Highest zone-center phonon (calculated without LO-TO splitting): calculated and measured

CsSeCN (Pnma): calculated: GGA-PBEsol 2059 cm⁻¹; r²SCAN+rVV10 2092 cm⁻¹; MACE-MPA-0 (machine-learned potential) 2067 cm⁻¹ | lab: 2057 cm⁻¹ (powder, Raman)
tetragonal BaSnF4: calculated: PBE+D3(BJ) 437.4 cm⁻¹; r²SCAN+rVV10 457 cm⁻¹ | lab: 467 cm⁻¹ (powder, Raman at ambient pressure)
cubic Sm2O3: calculated: r²SCAN 566 cm⁻¹ | lab: 554 cm⁻¹ (powder, Raman)
forsterite (Mg2SiO4): calculated: r²SCAN 986 cm⁻¹; r²SCAN+U 985 cm⁻¹; r²SCAN0 1016 cm⁻¹; GGA-PBEsol 964.8 cm⁻¹; r²SCANh 998 cm⁻¹; HSE 990 cm⁻¹ | lab: 987 cm⁻¹ (single crystal, infrared reflectivity); 975 cm⁻¹ (293 K, polarized Raman spectroscopy)
anhydrite (CaSO4) (Cmcm): calculated: MACE-MPA-0 (machine-learned potential) 1074 cm⁻¹; GGA-PBEsol 1126 cm⁻¹; r²SCAN 1152 cm⁻¹ | lab: 1160 cm⁻¹ (Raman)
Ho2O3 (Ia-3): calculated: r²SCAN 603 cm⁻¹ | lab: 590 cm⁻¹ (powder, Raman)
nevskite (BiSe): calculated: r²SCAN+rVV10 175 cm⁻¹ | lab: 156 cm⁻¹ (single crystal, Raman at room temperature)
tetragonal PdO: calculated: r²SCAN 606.3 cm⁻¹; PET-MAD-S 1.6+D3(BJ) (machine-learned potential) 650.7 cm⁻¹; GGA-PBEsol 600.8 cm⁻¹; PET-OMat-S (machine-learned potential) 604.3 cm⁻¹; LDA 632.8 cm⁻¹; PET-OMAD-S (machine-learned potential) 623.2 cm⁻¹; GGA-PBE 561.1 cm⁻¹; SevenNet-0 (machine-learned potential) 439.8 cm⁻¹ | lab: 651 cm⁻¹ (single crystal, polarized Raman scattering)